## CsMo6Se7 (10-11) surface (R-3)
the study of adsorption in HSE06+D4 (starting from r2SCAN's structures) results
remark: at this coverage
hydrogen adsorption energy E_ads at the HSE06-D4 level: -0.03 eV
ΔE_ads(OH) at the HSE06-D4 level: 0.22 eV
E_ads(H) − E_ads(OH) (HSE06+D4): -0.25 eV

## Sc2InSe (10-10) surface (P6_3/mmc)
r2SCAN results
r²SCAN adsorption energy E_ads of molecularly adsorbed NH3: -1.06 eV

## MnIrO4 (I41md)
r2SCAN results
shear modulus: 112 GPa
E: 294 GPa

## Ac4Pt3Te (Amm2)
r2SCAN results
shear modulus: 22 GPa
E: 59 GPa

## alpha-Sr2GeN2
r2SCAN results
atomic volume: 18.6 Å³/atom
measured: volume = 18.74 Å³/atom (diffraction)

## KIn5S7 (P2_1/m)
HSE06 results
theoretical direct band gap: 2.23 eV
bandgap calculated with spin–orbit coupling (SOC): 2.00 eV

## W5Si3 (I4/mcm), (111) surface
r2SCAN results
work function Φ: 4.53 eV

## Sc10In3Te3 (0001) surface (P-62m)
r2SCAN results
remark: on the Sc side of (0001), next to Sc
final-state energy for H2O dissociation onto adjacent sites (r2SCAN): -2.92 eV